Simulation summary

monoclinic HfO2 [P21/c] (-2.25% biaxial strain in the (001) plane, other dimensions held) was studied in rSCAN, where its theoretical minimum direct band gap equals 4.708 eV. In the lab, unstrained HfO2 (monoclinic, P21/c) shows a smallest direct gap of 5.61 eV (powder, 300 K, diffuse reflectance). Within HSE06@PBE, a two-dimensional (2D) nanosheet of CdF2 (cadmium difluoride) is found to have an E_vac − E_CBM of 4.46 eV. Within PBE, monoclinic PdNiSi2 [P21/m] is found to have a N(E) within ~0.2 eV of E_F of 0.324 states/eV per atom. hexagonal ScPbPBr2 [P-6m2] (at p = 4.5 GPa) was studied in HSEsol, where its theoretical minimum direct band gap equals 1.260 eV. orthorhombic ordered MgHf0.5Ti0.5O3 [Pmm2] was studied in WC (remark: doubtful: it includes the strain energy of another functional's geometry), where its formation energy equals -2.84 eV per atom. Within PBE, monoclinic HfGeO4 (hafnium germanate) [P2/c] is found to have an effective mass of electrons of 0.56 m0. orthorhombic YHf2Nb [Pmm2] was studied in PBEsol (remark: doubtful: it includes the strain energy of another functional's geometry), where its formation energy equals 0.23 eV per atom. trigonal PbVCSn [P3m1] was studied in r2SCAN, where its net magnetic moment μ equals 0.63 Bohr magnetons per atom. monoclinic YSc6AlN8 [C2/m] was studied in PET-OMat-S (machine-learned potential) (remark: without LO-TO splitting), where its highest optical phonon frequency at Γ equals 640 cm-1. Within PET-OMat-S (machine-learned potential), orthorhombic ordered Hf0.75Zr0.25O2 [Amm2] (-1.6% [100] uniaxial strain) is found to have a volume of 11.3 Å^3/atom. Within rev-vdW-DF2, monoclinic ordered ReS0.5Se1.5 [Cm] is found to have a N(E) within ~0.2 eV of E_F of 0.403 states/eV per atom. Within LDA, tetragonal ordered BaZr0.5Ti0.5O3 [P4/mmm] (+1.2% [100] uniaxial strain) is found to have a volume of 13.4 Å^3/atom.